Relaxed structures from a DFT study of Cl on As's site in BAs (F-43m)

They can include metastable forms and reference structures, such as a clean host or a free molecule. Learned potentials proposed many of the starting structures, and made any amorphous part.

A periodic cell (As26B27Cl, charge +2), relaxed in r2SCAN with forces of up to 0.10 eV/Å left:
54
Lattice="-7.1767 0 7.1767 0 7.1767 7.1767 -7.1767 7.1767 0" pbc="T T T"
B -2.408 2.399 0.018
B -4.79 4.781 0.017
B -2.407 0.016 2.398
B -4.789 2.399 2.4
B -7.174 4.782 2.396
B -2.397 4.794 2.422
B -0.067 2.465 2.494
B -4.729 7.125 2.493
As -3.596 3.592 3.589
As -6.008 5.978 3.61
As -8.389 8.361 3.61
B -4.792 0.014 4.779
B -2.393 2.42 4.79
B -9.572 4.792 4.794
B -4.77 4.798 4.788
B -0.023 4.79 4.79
B -7.179 7.189 4.809
B -2.401 7.168 4.789
B -4.792 9.575 4.81
As -6.018 3.619 5.966
As -8.38 5.987 5.984
As -3.598 5.995 5.988
As -10.753 8.357 5.969
As -5.985 8.381 5.993
As -8.372 10.768 5.989
B -4.618 2.581 7.005
B -0.179 7.011 7.006
B -7.181 4.807 7.195
B -2.397 4.794 7.163
B -9.563 7.188 7.193
B -4.791 7.187 7.19
B -7.179 9.575 7.19
As -8.379 3.598 8.36
As -10.769 5.989 8.359
As -5.985 5.995 8.377
As -8.371 8.38 8.377
As -3.598 8.38 8.377
As -10.751 10.795 8.396
As -5.983 10.767 8.376
As -8.397 13.146 8.396
Cl -13.163 8.384 8.556
B -4.796 4.805 9.575
B -7.18 7.186 9.578
B -9.564 9.57 9.572
As -8.373 5.992 10.766
As -10.759 8.403 10.786
As -5.983 8.38 10.762
As -13.14 10.786 10.787
As -8.378 10.774 10.766
As -10.767 13.163 10.768
B -7.176 9.572 11.953
As -8.396 8.411 13.143
As -13.133 13.149 13.145
As -10.767 10.774 13.161

A periodic cell (As63B64Cl, charge -1, net moment 3 μB), relaxed in r2SCAN with forces of up to 0.13 eV/Å left:
128
Lattice="-9.5689 0 9.5689 0 9.5689 9.5689 -9.5689 9.5689 0" pbc="T T T"
B -0.195 2.604 2.607
B -6.968 9.37 2.602
As -3.587 3.583 3.581
As -5.986 5.98 3.582
As -8.37 8.364 3.596
As -10.773 10.771 3.598
B -4.792 4.776 4.776
B -11.961 7.177 4.784
B -7.194 7.165 4.787
B -2.399 7.171 4.772
B -14.352 9.567 4.785
B -9.566 9.573 4.778
B -11.973 11.946 4.789
B -7.179 11.962 4.783
As -5.986 3.584 5.981
As -8.373 5.98 5.976
As -3.595 5.973 5.973
As -10.761 8.374 5.976
As -5.987 8.372 5.97
As -13.156 10.765 5.979
As -8.373 10.765 5.976
As -10.766 13.151 5.973
B -11.96 4.783 7.179
B -7.194 4.792 7.162
B -2.398 4.773 7.171
B -14.354 7.178 7.177
B -9.57 7.173 7.174
B -4.796 7.171 7.17
B -0.007 7.159 7.159
B -11.963 9.566 7.174
B -7.179 9.566 7.173
B -2.412 9.562 7.156
B -14.347 11.945 7.161
B -9.571 11.958 7.174
B -4.782 11.96 7.176
As -8.364 3.601 8.362
As -10.761 5.976 8.376
As -5.986 5.973 8.37
As -13.161 8.375 8.376
As -8.374 8.37 8.37
As -3.598 8.365 8.363
As -15.536 10.773 8.361
As -10.767 10.762 8.37
As -5.982 10.762 8.368
As -13.165 13.15 8.371
As -8.375 13.155 8.368
As -10.772 15.539 8.364
B -6.95 2.616 9.365
B -0.09 9.478 9.478
B -9.564 4.778 9.573
B -11.964 7.173 9.567
B -7.178 7.174 9.566
B -2.406 7.162 9.561
B -14.36 9.574 9.572
B -9.57 9.567 9.568
B -4.787 9.565 9.565
B -2.387 11.949 9.568
B -11.963 11.959 9.566
B -7.176 11.961 9.566
B -9.573 14.349 9.565
B -14.339 14.368 9.579
B -7.188 16.748 9.567
Cl -18.184 10.566 10.478
As -10.773 3.597 10.772
As -13.16 5.979 10.763
As -8.373 5.978 10.764
As -15.543 8.364 10.767
As -10.768 8.37 10.763
As -5.981 8.369 10.763
As -13.16 10.765 10.764
As -8.372 10.765 10.764
As -3.59 10.759 10.759
As -15.533 13.175 10.767
As -10.769 13.154 10.764
As -5.979 13.157 10.762
As -8.378 15.545 10.76
As -13.153 15.553 10.761
As -10.795 17.911 10.752
B -11.974 4.79 11.942
B -14.35 7.165 11.942
B -7.178 4.786 11.96
B -9.571 7.175 11.959
B -11.964 9.567 11.959
B -7.176 9.567 11.961
B -2.388 9.569 11.953
B -14.354 11.962 11.958
B -9.571 11.96 11.961
B -4.786 11.957 11.957
B -7.18 14.349 11.957
B -11.961 14.355 11.962
B -14.351 16.746 11.961
B -9.569 16.747 11.952
As -10.766 5.973 13.15
As -13.167 8.372 13.149
As -8.374 8.37 13.155
As -15.541 10.768 13.165
As -10.769 10.763 13.156
As -5.98 10.763 13.157
As -17.94 13.171 13.17
As -13.157 13.155 13.157
As -8.375 13.156 13.158
As -15.549 15.548 13.157
As -10.763 15.551 13.155
As -13.154 17.943 13.154
B -9.573 9.565 14.35
B -7.177 7.177 14.355
B -14.346 9.582 14.359
B -11.962 11.96 14.357
B -7.18 11.957 14.351
B -19.127 14.365 14.364
B -14.352 14.353 14.354
B -9.573 14.352 14.355
As -10.774 8.364 15.538
As -13.158 10.759 15.548
As -8.379 10.76 15.548
As -15.55 13.155 15.549
As -10.764 13.152 15.554
As -13.156 15.549 15.55
As -17.945 15.551 15.55
As -15.552 17.943 15.551
B -7.186 9.57 16.749
B -16.746 14.355 16.744
B -9.569 11.949 16.752
As -10.801 10.742 17.906
As -13.153 13.151 17.943
As -15.553 15.552 17.943
As -17.958 17.908 17.907
B -14.352 14.353 19.132

A periodic cell (As63B64Cl, charge +1, net moment 1 μB), relaxed in r2SCAN:
128
Lattice="-9.5689 0 9.5689 0 9.5689 9.5689 -9.5689 9.5689 0" pbc="T T T"
B -4.784 4.784 0.005
B -2.384 4.777 2.398
B -4.792 7.186 2.398
B -7.143 9.523 2.508
B -9.618 11.998 2.511
As -3.59 3.585 3.585
As -5.984 5.98 3.584
As -8.393 8.35 3.621
As -10.789 10.746 3.622
B -7.175 2.394 4.779
B -2.399 2.398 4.793
B -9.567 4.784 4.781
B -4.78 4.789 4.778
B -0.008 4.788 4.79
B -11.962 7.175 4.789
B -7.171 7.171 4.791
B -2.397 7.173 4.778
B -9.574 9.565 4.809
B -4.782 9.562 4.789
B -7.174 11.965 4.806
As -5.977 3.592 5.969
As -8.377 5.987 5.973
As -3.588 5.981 5.981
As -10.771 8.365 5.995
As -5.983 8.375 5.986
As -13.151 10.759 5.975
As -8.373 10.765 5.993
As -10.764 13.154 5.987
B -4.766 2.397 7.15
B -11.958 4.782 7.18
B -7.172 4.803 7.151
B -2.392 4.784 7.176
B -14.355 7.179 7.18
B -9.567 7.173 7.184
B -4.786 7.177 7.175
B -11.963 9.57 7.184
B -7.178 9.569 7.184
B -2.406 9.562 7.154
B -9.569 11.961 7.185
B -4.781 11.96 7.183
B -7.177 14.356 7.183
As -8.373 3.608 8.343
As -15.53 10.766 8.344
As -10.765 5.976 8.379
As -5.981 5.981 8.37
As -13.161 8.372 8.379
As -8.372 8.37 8.377
As -3.591 8.374 8.368
As -10.767 10.766 8.378
As -5.979 10.764 8.376
As -13.156 13.157 8.37
As -8.372 13.158 8.377
As -10.764 15.548 8.37
B -6.957 2.613 9.346
B -0.208 9.359 9.366
B -9.557 4.781 9.57
B -4.765 4.804 9.565
B -11.96 7.177 9.573
B -7.174 7.177 9.568
B -2.411 7.159 9.561
B -14.357 9.581 9.569
B -9.567 9.571 9.57
B -4.785 9.567 9.568
B -11.962 11.964 9.569
B -7.177 11.96 9.569
B -2.39 11.951 9.573
B -9.57 14.353 9.568
B -7.185 16.747 9.572
As -10.746 3.57 10.757
As -13.157 5.981 10.765
As -8.37 5.981 10.762
As -15.568 8.393 10.757
As -10.763 8.375 10.764
As -5.983 8.375 10.763
As -13.158 10.768 10.764
As -8.372 10.766 10.765
As -3.591 10.763 10.764
As -15.524 13.182 10.764
As -10.764 13.156 10.764
As -5.982 13.156 10.765
As -8.374 15.548 10.764
As -13.156 15.55 10.771
As -10.793 17.914 10.771
Cl -17.962 10.738 11.024
B -7.176 4.789 11.956
B -9.566 7.178 11.957
B -4.787 7.18 11.959
B -11.96 9.572 11.957
B -7.177 9.57 11.96
B -2.4 9.57 11.959
B -14.35 11.964 11.958
B -9.568 11.961 11.96
B -4.785 11.96 11.959
B -11.959 14.352 11.96
B -7.178 14.353 11.958
B -9.57 16.738 11.959
As -10.761 5.983 13.152
As -13.155 8.377 13.152
As -8.373 8.374 13.154
As -15.534 10.784 13.182
As -10.764 10.765 13.154
As -5.982 10.765 13.154
As -17.923 13.173 13.182
As -13.157 13.161 13.159
As -8.372 13.156 13.154
As -15.546 15.549 13.158
As -10.768 15.547 13.16
As -13.158 17.936 13.159
B -7.177 7.177 14.349
B -9.569 9.569 14.348
B -4.784 9.57 14.348
B -11.961 11.961 14.35
B -14.353 14.355 14.357
As -10.767 8.371 15.537
As -13.163 10.769 15.542
As -8.372 10.766 15.539
As -10.767 13.159 15.545
As -17.936 15.544 15.543
As -15.546 17.939 15.544
As -15.543 13.162 15.561
As -13.157 15.548 15.555
B -9.576 7.163 16.722
B -7.175 9.576 16.731
B -9.562 11.961 16.732
As -10.777 10.773 17.917
As -13.154 13.157 17.946
As -15.548 15.552 17.946
As -17.931 17.928 17.916

A periodic cell (As63B64Cl, charge +2), relaxed in r2SCAN with forces of up to 0.11 eV/Å left:
128
Lattice="-9.5689 0 9.5689 0 9.5689 9.5689 -9.5689 9.5689 0" pbc="T T T"
B -4.786 4.785 0.004
B -4.786 2.394 2.393
B -7.173 4.781 2.394
B -2.387 4.78 2.4
B -4.782 7.175 2.403
B -0.065 2.455 2.493
B -7.108 9.499 2.5
As -3.587 3.588 3.587
As -5.98 5.98 3.589
As -8.391 8.354 3.615
As -10.782 10.745 3.612
B -4.786 0.004 4.784
B -2.397 2.398 4.79
B -9.565 4.783 4.783
B -4.777 4.787 4.778
B -0.007 4.786 4.787
B -11.96 7.179 4.787
B -7.165 7.167 4.793
B -2.392 7.171 4.778
B -9.567 9.568 4.804
B -4.777 9.557 4.791
B -7.173 11.962 4.807
As -5.976 3.593 5.966
As -8.377 5.986 5.981
As -3.585 5.982 5.976
As -10.769 8.372 5.991
As -5.979 8.373 5.984
As -13.153 10.763 5.98
As -8.371 10.766 5.995
As -10.763 13.157 5.982
B -4.767 2.411 7.158
B -11.961 4.787 7.179
B -7.155 4.799 7.158
B -2.39 4.783 7.168
B -14.355 7.18 7.181
B -9.566 7.178 7.181
B -4.781 7.173 7.17
B -0.017 7.161 7.159
B -2.406 9.549 7.159
B -11.96 9.572 7.183
B -7.171 9.566 7.18
B -9.569 11.963 7.181
B -4.784 11.96 7.182
B -7.179 14.354 7.183
As -8.394 3.612 8.349
As -10.769 5.988 8.373
As -5.978 5.992 8.371
As -13.155 8.375 8.375
As -8.372 8.377 8.374
As -3.595 8.37 8.37
As -15.528 10.751 8.35
As -10.762 10.767 8.375
As -5.981 10.768 8.376
As -13.145 13.16 8.371
As -8.372 13.158 8.376
As -10.768 15.542 8.37
B -6.975 2.601 9.373
B -0.185 9.391 9.397
B -4.766 4.801 9.549
B -9.562 4.798 9.573
B -11.96 7.179 9.574
B -7.173 7.182 9.568
B -2.411 7.156 9.553
B -14.342 9.578 9.578
B -9.567 9.569 9.571
B -4.786 9.565 9.565
B -11.953 11.963 9.568
B -7.176 11.96 9.57
B -2.405 11.955 9.573
B -9.571 14.349 9.566
B -7.184 16.737 9.577
As -10.761 3.587 10.743
As -13.155 5.982 10.762
As -8.371 5.995 10.764
As -15.549 8.376 10.751
As -10.763 8.376 10.766
As -5.979 8.378 10.767
As -13.143 10.769 10.767
As -8.372 10.768 10.766
As -3.6 10.765 10.765
As -15.52 13.188 10.788
As -10.762 13.161 10.767
As -5.981 13.158 10.765
As -13.158 15.55 10.772
As -8.374 15.539 10.767
As -10.796 17.911 10.782
Cl -17.958 10.728 10.925
B -7.178 4.802 11.959
B -9.57 7.179 11.962
B -4.785 7.179 11.96
B -11.956 9.566 11.964
B -7.176 9.57 11.96
B -2.405 9.572 11.958
B -14.335 11.957 11.96
B -9.567 11.96 11.96
B -11.958 14.352 11.96
B -9.563 16.732 11.958
As -10.762 5.982 13.155
As -13.154 8.375 13.157
As -8.372 8.377 13.155
As -15.532 10.791 13.181
As -10.764 10.769 13.155
As -5.979 10.767 13.154
As -17.914 13.173 13.177
As -13.152 13.167 13.164
As -8.374 13.161 13.154
As -10.769 15.55 13.163
As -15.544 15.559 13.165
As -13.161 17.941 13.163
B -9.572 9.566 14.345
B -7.174 11.963 14.344
B -7.18 7.18 14.353
B -11.958 11.959 14.351
B -14.352 14.356 14.358
As -10.766 8.371 15.538
As -13.159 10.774 15.548
As -8.374 10.769 15.53
As -10.77 13.166 15.546
As -17.936 15.548 15.547
As -15.548 17.943 15.548
As -15.543 13.168 15.561
As -13.157 15.556 15.553
B -7.186 9.579 16.73
B -9.563 11.955 16.726
As -10.785 10.788 17.92
As -13.159 13.165 17.941
As -15.549 15.553 17.943
As -17.926 17.925 17.921

A periodic cell (As63B64Cl, charge +2), relaxed in r2SCAN with forces of up to 0.13 eV/Å left:
128
Lattice="-9.5689 0 9.5689 0 9.5689 9.5689 -9.5689 9.5689 0" pbc="T T T"
B -4.787 4.783 0.004
B -2.393 4.782 2.402
B -4.78 7.17 2.405
B -0.072 2.486 2.5
B -7.087 9.502 2.496
As -3.591 3.585 3.586
As -5.981 5.976 3.588
As -8.391 8.362 3.604
As -10.775 10.744 3.603
B -4.787 0.002 4.783
B -2.397 2.399 4.787
B -9.566 4.783 4.782
B -4.783 4.78 4.78
B -0.008 4.789 4.791
B -11.959 7.179 4.786
B -7.163 7.167 4.79
B -2.397 7.166 4.78
B -9.565 9.569 4.801
B -4.775 9.556 4.793
B -7.172 11.962 4.807
As -5.98 3.588 5.974
As -8.378 5.983 5.981
As -3.591 5.975 5.976
As -10.768 8.372 5.989
As -5.979 8.372 5.984
As -13.155 10.761 5.981
As -8.37 10.766 5.993
As -10.764 13.156 5.981
B -4.777 2.403 7.166
B -11.961 4.787 7.178
B -7.161 4.789 7.167
B -2.396 4.776 7.168
B -14.354 7.18 7.179
B -9.565 7.177 7.18
B -4.786 7.167 7.169
B -0.022 7.154 7.155
B -2.411 9.543 7.155
B -11.959 9.571 7.181
B -7.173 9.564 7.179
B -9.57 11.961 7.179
B -4.784 11.958 7.181
B -7.179 14.354 7.183
As -8.398 3.604 8.36
As -10.769 5.989 8.372
As -5.979 5.984 8.373
As -13.155 8.374 8.374
As -8.372 8.375 8.375
As -3.603 8.368 8.368
As -15.535 10.748 8.36
As -10.763 10.767 8.375
As -5.983 10.768 8.373
As -13.153 13.158 8.372
As -8.371 13.155 8.374
As -10.769 15.534 8.368
B -0.212 9.363 9.36
B -7.038 2.536 9.451
B -2.414 7.151 9.545
B -9.566 4.799 9.572
B -4.773 4.793 9.557
B -11.96 7.18 9.573
B -7.173 7.177 9.565
B -14.342 9.574 9.576
B -9.567 9.568 9.57
B -4.792 9.564 9.565
B -11.958 11.962 9.567
B -7.177 11.958 9.57
B -2.407 11.953 9.572
B -9.571 14.343 9.566
B -7.186 16.735 9.579
As -10.767 3.593 10.742
As -13.156 5.981 10.761
As -8.371 5.993 10.766
As -15.543 8.37 10.75
As -10.763 8.376 10.767
As -5.983 8.374 10.766
As -13.145 10.768 10.768
As -8.373 10.767 10.766
As -3.603 10.764 10.762
As -15.522 13.186 10.792
As -10.765 13.157 10.767
As -5.982 13.157 10.765
As -13.159 15.548 10.77
As -8.375 15.535 10.765
As -10.795 17.912 10.778
Cl -17.88 10.789 10.884
B -7.175 4.803 11.963
B -9.571 7.177 11.963
B -4.784 7.179 11.958
B -11.958 9.565 11.964
B -7.177 9.569 11.959
B -2.405 9.573 11.952
B -14.334 11.96 11.964
B -9.567 11.959 11.96
B -4.789 11.96 11.961
B -7.174 14.347 11.962
B -11.957 14.353 11.959
B -9.561 16.732 11.953
As -10.764 5.982 13.157
As -13.154 8.373 13.159
As -8.371 8.375 13.154
As -15.524 10.791 13.186
As -10.765 10.769 13.155
As -5.982 10.766 13.155
As -17.914 13.181 13.184
As -13.149 13.167 13.165
As -8.374 13.158 13.156
As -15.543 15.563 13.166
As -10.768 15.552 13.161
As -13.159 17.942 13.161
B -9.572 9.565 14.343
B -7.175 11.962 14.346
B -7.18 7.181 14.354
B -11.958 11.958 14.353
B -14.351 14.356 14.356
As -10.768 8.368 15.533
As -13.159 10.773 15.549
As -8.376 10.767 15.532
As -10.77 13.164 15.547
As -17.937 15.548 15.549
As -15.542 13.168 15.562
As -13.158 15.556 15.552
As -15.549 17.943 15.55
B -7.188 9.577 16.733
B -9.564 11.953 16.728
As -10.791 10.786 17.915
As -13.16 13.165 17.94
As -15.548 15.553 17.942
As -17.929 17.917 17.916

A periodic cell (As26B27Cl, charge -1, net moment 3 μB), relaxed in r2SCAN with forces of up to 0.12 eV/Å left:
54
Lattice="-7.1767 0 7.1767 0 7.1767 7.1767 -7.1767 7.1767 0" pbc="T T T"
B -2.385 0.021 2.389
B -4.785 2.416 2.392
B -7.176 4.81 2.393
B -0.08 2.494 2.463
B -4.598 7.008 2.587
As -3.599 3.619 3.588
As -5.973 6.001 3.58
As -8.387 8.401 3.594
B -4.782 0.021 4.784
B -7.17 2.408 4.798
B -2.385 2.412 4.777
B -9.567 4.802 4.783
B -4.813 4.817 4.788
B -7.176 7.201 4.779
As -5.972 3.61 5.972
As -8.368 6.002 5.974
As -3.589 6.003 5.972
As -10.748 8.396 5.957
As -5.983 8.396 5.976
As -8.38 10.795 5.981
B -4.584 2.582 6.982
B -0.179 6.999 6.988
B -9.56 2.414 7.184
B -11.961 4.81 7.174
B -7.176 4.796 7.184
B -2.398 4.811 7.202
B -9.572 7.199 7.171
B -4.784 7.199 7.174
B -7.18 9.592 7.174
As -8.406 3.643 8.383
As -10.77 6.007 8.367
As -5.98 5.999 8.367
As -8.377 8.392 8.367
As -3.586 8.395 8.369
As -10.758 10.784 8.359
As -5.981 10.79 8.365
As -8.371 13.17 8.361
Cl -13.401 8.7 8.504
B -9.579 4.817 9.569
B -4.787 4.796 9.565
B -7.177 7.199 9.57
B -9.574 9.588 9.57
As -8.381 6.013 10.766
As -10.765 8.383 10.757
As -5.979 8.395 10.765
As -13.167 10.802 10.775
As -8.367 10.78 10.759
As -10.765 13.177 10.754
B -7.172 4.805 11.958
B -9.577 7.229 11.964
B -11.965 9.587 11.956
As -13.157 13.167 13.142
As -8.372 8.388 13.151
As -10.767 10.781 13.152

A periodic cell (As26B27Cl, charge +2), relaxed in HSE06 with forces of up to 0.17 eV/Å left:
54
Lattice="-7.1767 0 7.1767 0 7.1767 7.1767 -7.1767 7.1767 0" pbc="T T T"
B -4.78 2.395 2.395
B -2.391 4.788 2.42
B -0.121 2.513 2.514
B -4.685 7.069 2.492
As -3.59 3.586 3.587
As -6 5.964 3.604
As -8.39 8.354 3.607
B -2.391 2.414 4.794
B -4.763 4.786 4.792
B -0.014 4.791 4.795
B -7.167 7.185 4.8
B -2.385 7.163 4.793
B -4.789 9.562 4.797
As -6.013 3.607 5.959
As -8.374 5.979 5.967
As -3.588 5.987 5.984
As -10.744 8.342 5.958
As -5.977 8.373 5.986
As -8.365 10.765 5.986
B -4.643 2.533 7.026
B -0.095 7.072 7.074
B -7.173 4.803 7.184
B -2.388 4.79 7.165
B -9.551 7.179 7.184
B -4.782 7.18 7.182
B -7.172 9.568 7.181
B -2.404 9.568 7.183
B -4.782 11.944 7.182
As -8.387 3.606 8.342
As -10.748 5.965 8.342
As -5.981 5.993 8.367
Cl -13.167 8.334 8.434
As -8.36 8.372 8.367
As -3.594 8.377 8.368
As -10.746 10.784 8.39
As -5.976 10.756 8.367
As -8.383 13.144 8.391
B -4.793 4.797 9.561
B -7.176 7.177 9.573
B -2.399 7.188 9.562
B -9.559 9.557 9.562
B -7.165 11.95 9.564
As -5.977 8.375 10.748
As -8.366 5.987 10.763
As -10.751 8.392 10.776
As -13.133 10.783 10.779
As -8.373 10.764 10.751
As -10.76 13.157 10.752
B -4.785 7.181 11.944
B -7.172 9.565 11.944
B -9.566 11.961 11.953
As -8.381 8.403 13.143
As -10.759 10.767 13.143
As -13.121 13.144 13.14

A periodic cell (As26B27Cl, charge +1, net moment 1 μB), relaxed in HSE06 with forces of up to 0.11 eV/Å left:
54
Lattice="-7.1767 0 7.1767 0 7.1767 7.1767 -7.1767 7.1767 0" pbc="T T T"
B -2.4 2.394 0.013
B -4.796 4.79 0.013
B -2.4 0.011 2.399
B -4.788 2.402 2.4
B -7.179 4.79 2.397
B -2.397 4.793 2.41
B -4.764 7.162 2.49
B -7.207 9.603 2.491
As -3.595 3.596 3.59
As -6.005 5.984 3.609
As -8.384 8.363 3.609
B -4.792 0.013 4.785
B -7.179 2.397 4.784
B -2.388 2.407 4.783
B -9.573 4.793 4.793
B -4.784 4.803 4.782
B -0.01 4.784 4.783
B -7.182 7.185 4.814
B -2.406 7.18 4.783
B -4.788 9.578 4.814
As -6 3.613 5.966
As -8.383 5.985 5.99
As -3.597 5.993 5.985
As -10.754 8.369 5.965
As -5.985 8.381 5.996
As -8.374 10.771 5.986
B -4.591 2.6 6.998
B -0.204 6.986 6.996
B -7.175 4.797 7.19
B -2.397 4.794 7.173
B -9.571 7.193 7.19
B -4.788 7.184 7.19
B -7.182 9.579 7.19
As -8.364 3.583 8.362
As -10.784 6.004 8.363
As -5.984 5.992 8.378
As -8.375 8.383 8.378
As -3.595 8.38 8.378
As -10.754 10.79 8.386
As -5.987 10.771 8.378
As -8.393 13.151 8.386
Cl -13.16 8.382 8.61
B -4.791 4.797 9.574
B -7.182 7.185 9.576
B -9.57 9.576 9.575
As -8.376 5.991 10.767
As -10.762 8.401 10.786
As -5.985 8.382 10.762
As -13.142 10.781 10.786
As -8.378 10.775 10.765
As -10.769 13.165 10.767
As -8.394 8.394 13.142
As -13.148 13.15 13.142
As -10.765 10.778 13.167

A periodic cell (As26B27Cl, net moment 2 μB), relaxed in HSE06 with forces of up to 0.11 eV/Å left:
54
Lattice="-7.1767 0 7.1767 0 7.1767 7.1767 -7.1767 7.1767 0" pbc="T T T"
B -2.39 2.389 0.007
B -4.802 4.803 0.007
B -2.388 0.009 2.394
B -4.785 2.407 2.395
B -7.181 4.806 2.394
B -2.396 4.792 2.408
B -4.776 7.175 2.51
B -7.193 9.585 2.511
As -3.593 3.597 3.596
As -5.996 5.98 3.617
As -8.387 8.367 3.615
B -9.574 4.794 4.789
B -4.796 4.806 4.788
B -7.183 7.183 4.818
B -2.411 7.192 4.785
B -9.558 9.571 4.784
B -4.787 9.579 4.817
B -7.175 11.958 4.788
As -5.987 3.605 5.957
As -8.384 5.981 5.995
As -3.592 5.989 5.988
As -10.756 8.379 5.953
As -5.985 8.381 6
As -8.378 10.776 5.988
B -4.594 2.588 6.964
B -0.198 6.999 6.965
B -7.169 4.784 7.185
B -9.581 7.198 7.184
B -4.786 7.182 7.191
B -7.184 9.581 7.189
B -9.574 11.97 7.203
As -8.351 3.569 8.37
As -10.794 6.015 8.369
As -5.985 5.986 8.377
As -8.382 8.385 8.376
As -3.589 8.381 8.377
As -10.765 10.779 8.358
As -5.988 10.779 8.376
As -8.383 13.162 8.358
Cl -13.158 8.383 8.718
B -4.791 4.782 9.57
B -7.187 7.182 9.572
B -9.585 9.578 9.571
As -8.377 5.99 10.772
As -10.76 8.394 10.792
As -5.986 8.383 10.753
As -13.151 10.783 10.794
As -8.381 10.778 10.755
As -10.768 13.163 10.756
B -4.79 7.188 11.953
B -7.182 9.577 11.954
As -8.39 8.384 13.131
As -13.16 13.158 13.133
As -10.763 10.782 13.17

A periodic cell (As26B27Cl, charge -1, net moment 3 μB), relaxed in HSE06 with forces of up to 0.20 eV/Å left:
54
Lattice="-7.1767 0 7.1767 0 7.1767 7.1767 -7.1767 7.1767 0" pbc="T T T"
B -2.38 2.381 0.008
B -4.795 4.795 0.008
B -4.786 2.39 2.4
B -7.17 4.8 2.4
B -9.556 7.182 2.401
B -0.159 2.559 2.585
B -4.613 7.023 2.587
As -3.586 3.589 3.578
As -5.97 5.989 3.598
As -8.367 8.382 3.599
B -7.168 2.385 4.809
B -9.561 4.792 4.8
B -4.801 4.779 4.783
B -11.969 7.183 4.81
B -7.174 7.18 4.798
B -9.574 9.551 4.784
B -4.777 9.574 4.8
As -5.967 3.602 5.983
As -8.367 5.986 5.998
As -3.589 5.976 5.968
As -10.753 8.384 5.983
As -5.976 8.376 5.985
As -8.376 10.763 5.968
B -4.604 2.572 7.063
B -0.063 7.111 7.096
B -7.167 4.779 7.198
B -9.574 7.186 7.198
B -4.777 7.175 7.18
B -7.177 9.576 7.18
B -9.554 11.976 7.192
Cl -13.276 8.235 7.944
As -8.366 3.581 8.384
As -10.772 5.987 8.384
As -5.97 5.982 8.378
As -8.369 8.382 8.377
As -3.584 8.369 8.374
As -10.736 10.793 8.38
As -5.983 10.769 8.375
As -8.37 13.16 8.365
B -9.573 4.781 9.541
B -7.176 7.177 9.577
B -9.56 9.579 9.584
B -11.951 11.966 9.583
As -8.38 5.971 10.751
As -10.765 8.38 10.767
As -5.982 8.371 10.77
As -13.15 10.759 10.764
As -8.357 10.773 10.774
As -10.758 13.17 10.774
B -14.346 11.948 11.949
B -9.578 7.182 11.951
As -8.398 8.354 13.127
As -13.176 13.127 13.126
As -10.757 10.771 13.169

A periodic cell (As26B27Cl, charge -2, net moment 2 μB), relaxed in HSE06 with forces of up to 0.17 eV/Å left:
54
Lattice="-7.1767 0 7.1767 0 7.1767 7.1767 -7.1767 7.1767 0" pbc="T T T"
B -2.379 2.376 0.009
B -4.799 4.795 0.009
B -4.786 2.39 2.401
B -7.175 4.799 2.406
B -9.555 7.177 2.407
B -0.146 2.546 2.571
B -4.63 7.038 2.569
As -3.584 3.59 3.576
As -5.967 5.995 3.586
As -8.357 8.384 3.586
B -7.168 2.385 4.83
B -9.56 4.792 4.803
B -4.806 4.778 4.778
B -11.967 7.185 4.83
B -7.174 7.179 4.795
B -2.408 7.181 4.776
B -9.574 9.543 4.778
B -7.17 11.946 4.776
As -5.944 3.601 5.987
As -8.364 5.988 5.999
As -3.585 5.965 5.972
As -10.753 8.406 5.987
As -5.977 8.376 5.984
As -8.386 10.767 5.97
B -4.573 2.599 7.063
B -0.088 7.088 7.109
B -7.161 4.773 7.195
B -9.579 7.192 7.194
B -4.775 7.17 7.182
B -7.182 9.577 7.182
B -9.555 11.974 7.214
Cl -13.251 8.272 7.876
As -8.36 3.577 8.38
As -10.776 5.994 8.379
As -5.966 5.975 8.382
As -8.376 8.386 8.382
As -3.583 8.364 8.376
As -10.744 10.784 8.38
As -5.989 10.769 8.376
As -8.365 13.164 8.366
B -9.573 4.781 9.534
B -7.173 7.179 9.579
B -9.567 9.585 9.593
B -11.944 11.96 9.592
As -8.381 5.971 10.752
As -10.774 8.374 10.758
As -5.982 8.37 10.78
As -13.158 10.753 10.757
As -8.354 10.77 10.781
As -10.76 13.173 10.78
B -11.954 9.575 11.972
As -8.401 8.339 13.132
As -13.189 13.127 13.133
As -10.759 10.768 13.169

A periodic cell (As26B27Cl, charge -4), relaxed in HSE06:
54
Lattice="-7.1767 0 7.1767 0 7.1767 7.1767 -7.1767 7.1767 0" pbc="T T T"
B -2.36 2.368 0.011
B -4.794 4.797 0.011
B -7.17 4.792 2.409
B -9.547 7.166 2.41
B -0.123 2.506 2.567
B -4.639 7.038 2.577
As -3.578 3.583 3.561
As -5.943 6.005 3.572
As -8.336 8.393 3.571
B -7.153 2.367 4.835
B -9.56 4.777 4.801
B -4.808 4.772 4.761
B -11.973 7.18 4.837
B -7.182 7.16 4.789
B -9.565 9.53 4.765
As -3.577 5.961 5.946
As -8.377 10.759 5.948
As -5.938 3.593 5.968
As -8.366 5.975 6.004
As -10.744 8.397 5.967
As -5.972 8.363 5.971
B -4.591 2.566 7.064
B -0.084 7.07 7.082
B -7.156 4.748 7.194
B -9.591 7.181 7.194
B -4.772 7.158 7.175
B -7.178 9.563 7.174
B -9.55 11.966 7.208
Cl -13.179 8.308 7.695
As -8.332 3.544 8.409
As -10.794 6.005 8.409
As -5.962 5.959 8.378
As -3.575 8.349 8.369
As -8.376 8.374 8.376
As -10.739 10.77 8.376
As -5.988 10.761 8.37
As -8.355 13.16 8.365
B -9.57 4.77 9.516
B -7.163 7.173 9.579
B -9.568 9.568 9.593
B -4.784 9.551 9.578
B -11.944 11.94 9.592
As -8.38 5.959 10.734
As -10.787 8.339 10.747
As -13.178 10.721 10.741
As -5.975 8.359 10.768
As -8.347 10.752 10.772
As -10.764 13.165 10.772
B -9.572 7.185 11.941
B -14.331 11.939 11.934
B -11.942 9.57 11.965
As -8.39 8.331 13.129
As -13.184 13.114 13.123
As -10.758 10.754 13.177
